Ga3Rh (P42/mnm) by N12 (remark: doubtful: it includes the strain energy of another functional's geometry) => formation energy -0.50 eV per atom [observed: formation enthalpy -179.6 kJ/mol, or -0.4654 eV/atom (powder, high-temperature direct synthesis calorimetry)]
Ga2NP, (110) surface slab, roughly 9 angstroms thick, using the ordered phase's crystallographic axes, outermost phosphorus atoms replaced by antimony by HSE06 => computed band gap 2.23 eV
CuMo4Nb5 (P4/mmm) by LDA => density of states within about 0.2 eV of the Fermi level 0.761 states/eV per atom
Sn2CdPb3Te6 (Pm), V_{Te} (q = 0) center (next to 3 Pb and 3 Sn), supercell of 24 atoms by r2SCAN => density of states within about 0.4 eV of the Fermi level 0.177 states/eV per atom
InPd2La3Mg3(10-10) surface (P-62m), slab thickness = 13.0 Å by HSE06 => computed band gap 0.00 eV
Ni3Ta (P63/mmc), Ta_{Ni} (q = 0) center, supercell of 24 atoms, under nickel-rich conditions by PBEsol => formation energy 3.38 eV
In2HgS4 (I41/amd), S_{i} (q = 0) center, 28-site supercell, all Δμ = 0 relative to the elemental phases by r2SCAN => formation energy 1.59 eV
ordered Sn0.5Ge1.5C (P3m1), V_{Ge} (q = 0) center (site 1 of 3), supercell of 24 atoms by PBEsol => density of states within about 0.4 eV of the Fermi level 0.211 states/eV per atom
KCl2(010) surface (C2/m), slab thickness = 8.7 Å by PBEsol+D3(BJ) (remark: doubtful: it includes the strain energy of another functional's geometry) => surface energy 0.35 J/m²
SnZrSe4 (Pmn21), Ta_{Zr} center, 1 of 4 replaced by r2SCAN => computed gap between filled and empty levels 0.000 eV
ZnCr2C (P63/mmc) by r2SCAN => lattice constant a 2.834 Å, lattice constant c 12.73 Å
PdBaGeSi2 (I4mm) by r2SCAN+rVV10 => density of states within about 0.2 eV of the Fermi level 0.344 states/eV per atom
AlHf2 (P63/mmc) by HSE06 => volume 19.9 Å³ per atom
Mg2PdGa3 (P63/mmc), (10-10) surface, 9.0 Å film by HSE06 => density of states within about 0.2 eV of the Fermi level 0.306 states/eV per atom
Zn2YbAs2 (P-3m1) by HSE06 (remark: doubtful: it includes the strain energy of another functional's geometry) => formation energy -0.77 eV per atom
NaK2SbCl6 (R3), V_{K} (q = 0) center (site 1 of 2), supercell of 30 atoms by HSE06 => mean outward shift of the defect site's first shell of neighbours 0.096 Å, largest shift of a host atom 0.241 Å
W2TiZr3Si4 (Amm2) by r2SCAN+rVV10 (remark: doubtful: it includes the strain energy of another functional's geometry) => formation energy -0.75 eV per atom
SrSc2O4 (Fd-3m, #227), Hg at the Sc position, 1 out of 8 by r2SCAN+rVV10 => substitution energy 9.80 eV
Mo3Nb3CN5 (P3m1), V_{Nb} (q = 0) center (site 3 of 3), supercell of 48 atoms by PBEsol => density of states within about 0.4 eV of the Fermi level 0.447 states/eV per atom
Al2IrHf (Cmcm) by r2SCAN => density of states within about 0.4 eV of the Fermi level 0.427 states/eV per atom
NiTaSi(10-11) surface (R-3m), slab thickness = 6.6 Å by HSEsol (remark: doubtful: it includes the strain energy of another functional's geometry) => surface energy 2.57 J/m²
Ga2In2PSb3 (R-3m), In_{i} (q = 0) center, supercell of 32 atoms by r2SCAN+SOC => density of states within about 0.4 eV of the Fermi level 0.390 states/eV per atom
Cu4Ag2Ni (R3m) by HSE06 (remark: doubtful: it includes the strain energy of another functional's geometry) => formation energy 0.16 eV per atom
W5V5Ti2 (P3m1) by r2SCAN-L => density of states within about 0.4 eV of the Fermi level 1.214 states/eV per atom